CrB2O4 (space group P21/c) by DFT (r2SCAN) => largest atomic moment 3.12 μB, magnetisation 0.00 T, lead of parallel spins over the best other order -1 meV per magnetic atom
Mn4LiO8 (space group P2/m) by r2SCAN+U => largest atomic moment 3.28 μB, magnetisation 1.19 T, lead of parallel spins over the best other order 8 meV per magnetic atom
Li2NiTiO4 (space group I4/mmm) by r2SCAN+U => largest atomic moment 1.66 μB, magnetisation 0.00 T, lead of parallel spins over the best other order -101.6 meV per magnetic atom
CsFeO2 (space group Pnma) by r2SCAN+U+rVV10 => largest atomic moment 3.65 μB, magnetisation 0.00 T, lead of parallel spins over the best other order -357 meV per magnetic atom [experiment: CsFeO2 (Pbca): ordered moment 3.9 μB (for Fe, neutron powder diffraction)]
CrSbO4 (space group Cmmm) by DFT (r2SCAN) => largest atomic moment 2.40 μB, magnetisation 0.00 T, lead of parallel spins over the best other order -5 meV per magnetic atom
Cr4Ru3Pt9 (space group I4/mmm) by DFT (PBE) => largest atomic moment 2.39 μB, magnetisation 0.37 T, size of the spin polarisation at Fermi level 41 %, lead of parallel spins over the best other order 51 meV per magnetic atom
Ni2Hf2P (space group Cmcm) by DFT (r2SCAN) => largest atomic moment 0.15 μB, magnetisation 0.07 T, size of the spin polarisation at Fermi level 16 %, lead of parallel spins over the best other order 7 meV per magnetic atom
Ni12Co8Mg3B6 (space group Fm-3m) by DFT (PBEsol) (remark: the magnetic order is undecided) => largest atomic moment 0.81 μB, magnetisation 0.32 T, size of the spin polarisation at Fermi level 45 %, lead of parallel spins over the best other order 3 meV per magnetic atom
Gd6C3Cl5 (space group C2/m) by DFT (PBE) => largest atomic moment 6.94 μB, magnetisation 0.00 T, size of the spin polarisation at Fermi level 0.0 %, lead of parallel spins over the best other order -1 meV per magnetic atom
HfTaVO6 (space group P312) by DFT (PBE) => largest atomic moment 1.40 μB, magnetisation 0.00 T, lead of parallel spins over the best other order -5 meV per magnetic atom
CuPb2O3 (space group Ibam) by r2SCAN+rVV10 => largest atomic moment 0.61 μB, magnetisation 0.00 T, lead of parallel spins over the best other order -17.1 meV per magnetic atom
V2Ni3O8 (space group P21/c) by DFT (r2SCAN) => largest atomic moment 1.59 μB, magnetisation 0.00 T, lead of parallel spins over the best other order -28 meV per magnetic atom [experiment: V2Ni3O8 (Cmce): ordered moment 2.28 μB (single crystal, for Ni, 0.1 K, single-crystal neutron diffraction)]